Volume, by material and method

CaNiAl9 (P63/mmc). In the lab it is 18.07 Å³/atom (diffraction). Calculations give 17.9 Å³/atom with PBE and 17.58 Å³/atom with r2SCAN.

C4H8MnN2O6 (C2/c). Experiment gives 10.30 Å³/atom (110 K, diffraction). Calculations give 9.72 Å³/atom with r²SCAN+U+rVV10.

C3H6NSb (C2/c). Measurements give 12.48 Å³/atom (173 K, diffraction). Calculations give 13.55 Å³/atom with BEEF-vdW, 11.62 Å³/atom with HSE06+D3(BJ), 11.77 Å³/atom with rVV10 and 12.56 Å³/atom with MACE-MPA-0+D3(BJ) (machine-learned potential).

thiogallate-type CdAl2S4. Measurements give 22.82 Å³/atom (diffraction). Calculations give 21.29 Å³/atom with LDA, 22.74 Å³/atom with r2SCAN, 22.26 Å³/atom with vdW-DF-cx, 23.26 Å³/atom with PBE and 22.9 Å³/atom with HSE06.